DFT results

* lithium tantalate (LiTaO<sub>3</sub>) [Pnma], Li interstitial: HSE06 (0/1+) defect level above the top of the valence band 4.24 eV, (0/1+) defect level below the bottom of the conduction band 0.00 eV
* Hg<sub>3</sub>MgTe<sub>4</sub> [P-43m], La at the Hg position, at the defect's most favorable μ limit: r²SCAN+rVV10 with HSE06 band edges defect formation energy ΔH<sub>D</sub>,q (q = +1, E<sub>F</sub> = E<sub>V</sub>) 0.79 eV, defect formation energy ΔH<sub>D</sub>,q (q = 0, E<sub>F</sub> = E<sub>V</sub>) 1.55 eV
* Al0.969B0.031P [F-43m], random alloy: r2SCAN cell volume per atom 20.2 Å³ per atom
* TiGeTe<sub>6</sub> [C2/m], Br at the Te position, atomic position 4i: 0.35, 0, 0.98: r²SCAN+rVV10 with HSE06 band edges (remark: further charges may be stable) (1-/1+) defect level above the top of the valence band 0.54 eV, (1-/1+) defect level below the bottom of the conduction band 0.02 eV
* MgSr<sub>2</sub>TeO<sub>6</sub>(31-1) [C2/m], outermost layer O, subsurface O: r2SCAN filled surface-state level above E<sub>v</sub> 0.60 eV, unoccupied surface-state position below the conduction band edge 0.13 eV, average surface stress (f<sub>xx</sub> + f<sub>yy</sub>)/2 (positive in tension) -0.1 N/m
* barium hydroxide iodide (Ba(OH)I) [Pnma], H interstitial: HSE06 (1-/1+) defect level above the top of the valence band 3.50 eV, (1-/1+) defect level below the bottom of the conduction band 1.77 eV
* beta-silicon nitride [P6<sub>3</sub>/m], C at the Si position paired with C at the Si position: HSE06 pair binding energy for Fermi level at the valence band maximum (positive if bound) 0.32 eV, pair binding energy for Fermi level in the middle of the gap (positive if bound) -0.11 eV, pair binding energy for neutral pair from neutral constituents (positive if bound) -0.11 eV
* PdSrAs(10-10) [P6<sub>3</sub>/mmc], outermost layer a half-occupied layer of Sr, subsurface PdAs: r2SCAN average surface stress (f<sub>xx</sub> + f<sub>yy</sub>)/2 (positive in tension) -0.1 N/m
* TaY<sub>3</sub>O<sub>7</sub> [Cmcm]: r2SCAN cell volume per atom 13.2 Å³ per atom [lab value: TaY3O7 (C2221): volume = 13.17 Å³/atom (diffraction)]
* MgSeS (62.2% S) [F-43m], random substitutional alloy: r²SCAN+rVV10 ΔH<sub>f</sub> -1.56 eV/atom
* α-Al2O3 [R-3c], Si on Al's site next to Zr on Al's site: HSE06 pair binding energy for Fermi level at the valence band maximum (positive if bound) -0.35 eV, pair binding energy for Fermi level in the middle of the gap (positive if bound) -0.35 eV, pair binding energy for neutral pair from neutral constituents (positive if bound) 2.64 eV
* NaCl-type strontium telluride(100), outermost layer SrTe, subsurface SrTe: r²SCAN+rVV10 displacement of surface strontium atoms away from the middle of the slab -0.09 angstrom, displacement of surface tellurium atoms away from the middle of the slab 0.06 angstrom
* Heusler AlMnPd<sub>2</sub>(111), outermost layer Pd, subsurface Al: r2SCAN work function 4.43 eV
* Ni<sub>7</sub>B<sub>3</sub>(10-11) [P6<sub>3</sub>mc], outermost layer B, subsurface 2 Ni: r2SCAN work function 4.90 eV
* dihafnium nitride (Hf<sub>2</sub>N) [Pnnm], (100)-oriented surface, outermost layer Hf, subsurface N: r2SCAN work function 3.78 eV
* L21 MnPd<sub>2</sub>Ge(100), outermost layer a half-occupied layer of Pd, subsurface MnGe: r2SCAN surface energy 1.40 J/m2
* (Bi<sub>0.9585</sub>Cr<sub>0.0415</sub>)<sub>2</sub>Te<sub>3</sub> [R-3m], random substitutional alloy: r²SCAN+rVV10 cell volume per atom 34.7 Å³ per atom
* WTe0.233Se1.767 [P63/mmc], random alloy: r²SCAN+rVV10 average nearest-neighbor distance d(W–Te) 2.71 angstrom, average nearest-neighbor distance d(W–Se) 2.53 angstrom
* Ni3Cu [P-6m2], (0001) surface, ending in Ni over Ni and Ni and, on the other side, ending in Cu over Ni: r2SCAN mean specific surface energy 1.80 J/m2, average isotropic surface stress (positive = tensile) 2.0 N/m
* Cu<sub>3</sub>Ba<sub>2</sub>O<sub>4</sub>Cl<sub>2</sub>(103) [I4/mmm], outermost layer O<sub>2</sub>Cl, subsurface Ba: r2SCAN work function 4.16 eV
* Ag3PS4 [Pmn21], (110) surface, ending in Ag over AgS2, from the bulk band edges: HSE06 ionization potential (IP) 5.92 eV
* BaSe3 [P-421m], (100) surface, ending in Se over BaSe: r²SCAN+rVV10 surface energy 0.53 J/m2
* Ba<sub>2</sub>GeTe<sub>2</sub>Se<sub>2</sub> [P2<sub>1</sub>/m], Ge-site vacancy: r²SCAN+rVV10 with HSE06 band edges unpaired-electron count n<sub>unp</sub> at a net charge of +2 0.00, unpaired-electron count n<sub>unp</sub> at a net charge of +1 1, unpaired-electron count n<sub>unp</sub> at a net charge of 0 0.00, unpaired-electron count n<sub>unp</sub> at a net charge of -2 0.00
* K2Pb(SO4)2 [R-3m], Bi on Pb's site: HSE06 (0/1+) defect level above the top of the valence band 4.14 eV, (0/1+) defect level below the bottom of the conduction band 1.93 eV, (1-/0) defect level above the top of the valence band 4.68 eV, (1-/0) defect level below the bottom of the conduction band 1.38 eV